{"formula": "ordered GaP0.25Sb0.75", "sg": "Pmm2", "case": "on the lattice of In4PSb3", "xc": "DFT-r2SCAN", "Debye temperature from elastic constants [K]": 247.0}
{"formula": "WMoS2Se2", "sg": "P3m1", "xc": "DFT-HSE06", "computed lowest direct band-gap energy E_dir [eV]": 1.958, "experiment": "WMoS2Se2 (alloy, P63/mmc): optical gap = 1.74 eV (nanostructure, UV-Vis absorbance)"}
{"formula": "MoNbCo4", "sg": "F-43m", "xc": "MACE-MPA-0 (machine-learned potential)", "longitudinal sound velocity v_l (polycrystalline) [km s⁻¹]": 5.655, "transverse elastic wave velocity in the polycrystal [km s⁻¹]": 2.687, "Debye temperature from elastic constants [K]": 388.8}
{"formula": "Ag2GaAlO4", "sg": "C2/m", "case": "at 20 GPa", "xc": "mBJ", "electron effective mass [m₀]": 0.40}
{"formula": "lepidocrocite (HFeO2)", "sg": "Cmcm", "case": "at 2.5 GPa", "xc": "LAK", "remark": "not the ground state", "magnetic moment per atom [μB/atom]": 1.25}
{"formula": "ordered Mg0.2Zn0.8Se", "sg": "R3m", "xc": "PET-OMat-S (machine-learned potential)", "V/N [Å^3/atom]": 24.3}
{"formula": "RbTiSSe", "sg": "Pmm2", "xc": "PET-OMat-S (machine-learned potential)", "formation enthalpy [eV atom⁻¹]": -1.04}
{"formula": "CuPt-ordered GaP0.5As0.5", "xc": "DFT-PBE", "V/N [Å^3/atom]": 22.3}